Computed values

With rev-vdW-DF2, we obtain for HfZrSe4 (I-4m2, no. 119) a calculated band gap of 0.00 eV.
With PBE+D3(BJ), we obtain for NaBiO2 (C2/c) a calculated band gap of 0.95 eV.
Calculations on Li4TaBiNb2O12 (R3, no. 146) with r2SCAN+D3(BJ) yield a calculated band gap of 2.52 eV.
With revPBE, we obtain for Ga2Al2N3P (Cm) (+3.6% uniaxial strain along [010], other dimensions held) (remark: doubtful: so small a gap may close between the k-points) a calculated band gap of 0.06 eV.
With optB86b-vdW, we obtain for gold diantimonide (Fm-3m, no. 225) a calculated band gap of 0.00 eV. Experimentally, AuSb2 (Pa-3) has a band gap of 0 eV (a metal, no gap).
With rev-vdW-DF2, we obtain for ZrPtP2Br2 (Pm) a calculated band gap of 0.00 eV.
Calculations on calcium hydride (P42/mnm, no. 136) with WC yield a calculated band gap of 2.70 eV.
Calculations on chalcopyrite MgSiN2 (I-42d) (+3% uniaxial strain along [110]) with HSE06@PBE yield a calculated band gap of 4.88 eV. In the lab, unstrained MgSiN2 (wurtzite-type superstructure, orthorhombic, Pna21) shows a band gap of 5.6 eV (powder, X-ray absorption and emission spectroscopy).
Calculations on CdHg2SeTe2 (P3m1, no. 156) (strained +1.8% in shear between [1-100] and [11-20]) with HSE06 (remark: doubtful: the gap is so narrow that the bands may be crossed or inverted) yield a calculated band gap of 0.14 eV.
Calculations on TiNbSi4 (F222, no. 22) (uniaxially strained by +1.5% along [001]) with PBEsol yield a calculated band gap of 0.00 eV.
Calculations on Sc4InB2N7 (Cm, no. 8) with PBEsol yield a calculated band gap of 0.84 eV.
Calculations on Bi2SbGaTe6 (Cm) (+1.5% biaxial strain in the (100) plane, other dimensions held) with rev-vdW-DF2 yield a calculated band gap of 0.00 eV.